Computed values

GFN1-xTB (tight binding) predicts that hexagonal WS2 [P6_3/mmc, No. 194] has a volume of 17.1 A^3/atom. As measured, WS2 (P63/mmc) has a volume of 17.68 Å³/atom (diffraction).

r2SCAN+rVV10 predicts that monoclinic ordered GeSb2Se0.5Te3.5 [Cm, No. 8] (uniaxial strain ∥ [010]: -1.6%) has a volume of 30.4 A^3/atom.

DFT (PBE) predicts that orthorhombic ordered In0.5Ga0.5N [Pmc2_1, No. 26] has a volume of 13.7 A^3/atom.

GFN1-xTB (tight binding) predicts that tetragonal ordered In0.125Ga0.75Al0.125N [P-42m, No. 111] has a volume of 13.3 A^3/atom.

DFT (PBE) gives monoclinic PbBi [C2/m, No. 12] a volume of 35.0 A^3/atom.

DFT (r2SCAN) gives cubic Li2AuSn [F-43m, No. 216] a volume of 17.0 A^3/atom. When it is measured, the volume is 16.68 Å³/atom (diffraction).

DFT (PBEsol) gives GeBiSbTe4 [I-4m2] a volume of 31.6 A^3/atom.

DFT (PBE) gives rhombohedral HfSiO4 [R-3m, No. 166] (8 GPa) a volume of 21.0 A^3/atom. When HfSiO4 (I41/amd) at ambient pressure is measured, the volume is 10.73 Å³/atom (diffraction).

rev-vdW-DF2 predicts that α-SnSe [Pnma] (+2.4% biaxial strain in the (100) plane) has a volume of 28.4 A^3/atom. Experimentally, unstrained SnSe (Fm-3m) has a volume of 27.27 Å³/atom (diffraction).

PET-OMat-S+D3(BJ) (machine-learned potential) predicts that trigonal ZrSSe [P3m1, No. 156] has a volume of 23.2 A^3/atom.

DFT (PBEsol) predicts that hexagonal ZrWN2 [P-6m2, No. 187] (7.5 GPa) has a volume of 10.6 A^3/atom.

r2SCAN+rVV10 predicts that rhombohedral GeTe has a volume of 27.3 A^3/atom. In the lab, GeTe (Fm-3m) shows a volume of 27.16 Å³/atom (diffraction).

PET-MAD-S 1.6 (machine-learned potential) gives 4H-SiC (4 GPa) a volume of 10.2 A^3/atom. In the lab, SiC (R3m) at ambient pressure shows a volume of 10.36 Å³/atom (diffraction).

DFT (r2SCAN) gives monoclinic ordered Si0.75Sn0.25 [Cm, No. 8] a volume of 20.0 A^3/atom.

DFT (PBE) gives orthorhombic TiSiTaC3 [C222_1, No. 20] a volume of 12.6 A^3/atom.

DFT (PBEsol) gives rhombohedral In [R-3m, No. 166] a volume of 25.6 A^3/atom. When In (I4/mmm) is measured, the volume is 25.49 Å³/atom (diffraction).

DFT (PBEsol) gives monoclinic Li2CdSiO4 [C2/m, No. 12] ((001) in-plane biaxial strain of +2.4%) a volume of 10.0 A^3/atom. Experiment gives unstrained Li2CdSiO4 (Pnma) a volume of 11.11 Å³/atom (diffraction).

DFT (r2SCAN) gives orthorhombic ordered ZnS0.6Se0.2Te0.2 [Imm2, No. 44] a volume of 21.8 A^3/atom.

GFN1-xTB (tight binding) predicts that spinel MgGa2O4 [Fd-3m, No. 227] ((001) in-plane biaxial strain of +3%) has a volume of 11.2 A^3/atom.

PET-OMat-S (machine-learned potential) gives MnGeTe2 [Pmmm] a volume of 25.9 A^3/atom.

DFT (PBE) gives monoclinic In2GaSb3 [Cc, No. 9] ((010) in-plane biaxial strain of +1%) a volume of 34.7 A^3/atom.

DFT (PBEsol) gives Sr2Hg4TlIn [R-3m] (-3.6% uniaxial strain along [0001]) a volume of 25.8 A^3/atom.

MACE-MPA-0 (machine-learned potential) predicts that orthorhombic Ta3TiSi8 [C222, No. 21] (uniaxial strain ∥ [010]: +2.4%) has a volume of 14.6 A^3/atom.

DFT (PBEsol) predicts that rhombohedral NiO [R-3m, No. 166] (uniaxial strain ∥ [0001]: +2.4%) has a volume of 8.8 A^3/atom. As measured, unstrained NiO (Fm-3m) has a volume of 9.12 Å³/atom (diffraction).

DFT (LDA) predicts that ScInO3 [P63/mmc] has a volume of 12.4 A^3/atom.

DFT (PBE) predicts that trigonal ordered MgMnSe0.5Te1.5 [P3m1, No. 156] (remark: not the ground state) has a volume of 24.4 A^3/atom.

SevenNet-0 (machine-learned potential) gives monoclinic ZnIn4SiN6 [Cm, No. 8] a volume of 14.2 A^3/atom.

DFT (PBE) predicts that trigonal ordered Hg0.5Zn0.5Se [P3m1, No. 156] (1.5 GPa) has a volume of 26.3 A^3/atom.

RPBE gives luzonite-type In0.25Ga0.75As a volume of 26.0 A^3/atom.

r2SCAN+D3(BJ) predicts that rhombohedral ordered Cs0.5Na0.5F [R-3m, No. 166] has a volume of 18.6 A^3/atom.

PET-MAD-S 1.6 (machine-learned potential) predicts that thortveitite-type Y2Si2O7 has a volume of 13.0 A^3/atom. In the lab, it shows a volume of 12.92 Å³/atom (280 K, diffraction).

MACE-MPA-0 (machine-learned potential) predicts that orthorhombic ordered Mg0.25Cd0.5Hg0.25Se [Pmm2, No. 25] (uniaxial strain ∥ [010]: +3%) has a volume of 29.9 A^3/atom.